DFT results

compound & symmetry & system & method & result & measured \\
\hline
NbMo2O6 & P42/mnm & - & r2SCAN & E$_{form}$ -2.3 eV/atom & - \\
monoclinic Mo$_2$ZrO$_8$ & C2/m, no. 12 & - & LDA & theoretical energy gap 2.9 eV & - \\
trigonal Pt$_2$CoTi$_3$Si$_3$ & P3m1, no. 156 & under biaxial strain of -1% in the (0001) plane & OFR2 & density of states within about 0.2 eV of the Fermi energy 0.522 states/eV per atom & - \\
monoclinic PtPdB & P2/m, no. 10 & under biaxial strain of +2.25% in the (001) plane & PBEsol & density of states within about 0.2 eV of the Fermi energy 0.295 states/eV per atom; strain-induced change in total energy 6.236 meV atom⁻¹; ⟨σ$_∥$⟩ (tension positive) 3.054 GPa & - \\
orthorhombic Cu$_3$Pd$_2$Co$_2$ & Imm2, no. 44 & uniaxial strain ∥ [100]: -1% & HSEsol & theoretical energy gap 0.0 eV & - \\
trigonal YLi$_2$NaP$_2$ & P-3m1, no. 164 & - & r2SCAN & mean atomic volume 17 Å3/atom & - \\
RbLaS2 & P63/mmc & - & MACE-MPA-0 (machine-learned potential) & mean atomic volume 31 Å3/atom & RbLaS2 (R-3m): volume 30.54 Å³/atom (293 K, diffraction) \\
CsGaCdCl6 & P312 & - & HSE06 & theoretical energy gap 5.0 eV & - \\